formula	space group	system	functional	remark	result	experiment
KPbTa2O6	Fm-3m	-	rSCAN	-	N(E) within ~0.2 eV of E_F 0.243 states/eV per atom	-
pyrite-type SiO2	Pa-3	-	LDA	-	polycrystalline shear modulus in the Voigt-Reuss-Hill approximation 241.9 GPa; Young's modulus E in the Hill approximation 586.9 GPa; second-order elastic constant C11 685.9 GPa; second-order elastic constant C12 167.9 GPa; second-order elastic constant C44 231.2 GPa	SiO2 (P3121): shear modulus = 44.3 GPa (295 K, Voigt-Reuss-Hill average of measured elastic constants); SiO2 (amorphous): Young's modulus = 73 GPa (bulk)
ordered CdS0.2Se0.8	I4/m	-	PBEsol	-	density 6.968 g/cm³; mean NN distance 2.743 Å; cell length a 8.814 Å; cell parameter along the c axis 5.583 Å; ⟨d⟩ from the Cd site to its 6 NNs 2.789 Å	-
C2H8N2	P21/c	at 2 GPa	r²SCAN+D3(BJ)	doubtful	hole eff. mass (directional harmonic avg.) 1.089 m0	-
BeHg4Se5	I-4	+1.6% biaxial strain in the (100) plane	B1WC	doubtful: the run may have ended in a false, metastable or unconverged electronic or spin state	calculated band gap 0.15 eV	-
VNiBi	P63/mmc	-	r²SCAN	not the ground state; doubtful	mean atomic volume 17.0 Å³ per atom	-
dichromium phosphide	Fm-3m	-	PBEsol	-	N(E) within ~0.4 eV of E_F 1.208 states/eV per atom; spin polarisation of the electronic states near the Fermi level 42.99 %; polycrystalline shear modulus in the Voigt-Reuss-Hill approximation 43.63 GPa; Young's modulus E in the Hill approximation 120.3 GPa; highest zone-center phonon frequency of the computed cell 418.7 cm^-1; largest atomic spin magnetic moment 1.557 Bohr magnetons	-
MoCu3S4	Ima2	-	PBEsol	-	N(E) within ~0.4 eV of E_F 0.400 states/eV per atom; energy relative to the P-43m ordering 106.6 meV atom⁻¹	-
zirconium triselenide	P21/m	+3% biaxial strain in the (001) plane, other dimensions held	rev-vdW-DF2	-	median optical transition energy 3.653 eV; elastic strain energy 15.49 meV atom⁻¹; average in-plane stress (tensile positive) 3.301 GPa	-
RhMn3Ag2	Amm2	-	BEEF-vdW	not the ground state; doubtful: it includes the strain energy of another functional's geometry	formation energy from the elements 0.18 eV/atom	-
AgAu4AlSn2	Pmm2	on the lattice of AgAu4InSn2	SG4	-	calculated band gap 0.00 eV	-
ZrWS3Se	Pm	+4.5% uniaxial strain along [001]	LDA	-	N(E) within ~0.2 eV of E_F 0.668 states/eV per atom	-
Ta3Hf2W3	Immm	-	HSE06	-	calculated band gap 0.00 eV	-
ZrV2N	Cmmm	-	MS-B86bl	-	formation energy from the elements -0.69 eV/atom	-
orthorhombic lead monoxide	-	+2% uniaxial strain along [010]	r²SCAN+rVV10	-	calculated band gap 2.40 eV	unstrained PbO (Pbcm): band gap = 2.7 eV (at an unstated temperature)
Sr6In2O	Fm-3m	+1% uniaxial strain along [111], other dimensions held	r²SCAN	-	mean NN distance 2.846 Å; shortest Sr–X distance (X in the first shell) 2.580 Å; maximum first-shell bond length around strontium 2.580 Å	-
C16 Al2Cu	-	-2.25% uniaxial strain along [100]	r²SCAN	-	cell parameter along the c axis 4.845 Å; density 4.558 g/cm³; mean NN distance 2.500 Å; shortest Cu–X distance (X in the first shell) 2.423 Å; maximum first-shell bond length around copper 2.545 Å; avg. transverse strain ε_T 0.690 %	unstrained Al2Cu (θ, I4/mcm): density = 4.36 g/cm³; unstrained Al2Cu (Al2Cu type (tI12), I4/mcm): a = 6.063, c = 4.872 Å
Hg3BeTe4	R3m	-	PBEsol	-	polycrystalline shear modulus in the Voigt-Reuss-Hill approximation 15.71 GPa; Young's modulus E in the Hill approximation 42.17 GPa; second-order elastic constant C11 64.05 GPa; second-order elastic constant C12 32.45 GPa; second-order elastic constant C13 31.50 GPa; second-order elastic constant C33 84.03 GPa	-
ZrNbFe2P2	Pmn21	+3% shear strain between [001] and [010]	PBEsol	doubtful: the average over energy may be far from the value at the Fermi level itself, and can even change the other way	N(E) within ~0.4 eV of E_F 0.650 states/eV per atom	-
AgNi3Sn3	Cm	-	PBEsol	-	N(E) within ~0.2 eV of E_F 0.453 states/eV per atom	-
Ni2Cu3	Immm	+1% biaxial strain in the (100) plane	PBEsol	-	total magnetic moment per atom 0.04 μB/atom	-
Pt4CuAl3	P2/m	-	vdW-DF-cx	-	mean atomic volume 14.2 Å³ per atom	-
FrCsAu6Se4	C2/m	+0.8% biaxial strain in the (010) plane	r²SCAN	doubtful: it relaxed to a cell whose proportions differ from the given one's by over 8%	calculated band gap 2.29 eV	-
ordered Mg0.5Zn0.5Al2Se4	R3m	-	HSE06	-	mean atomic volume 21.9 Å³ per atom	-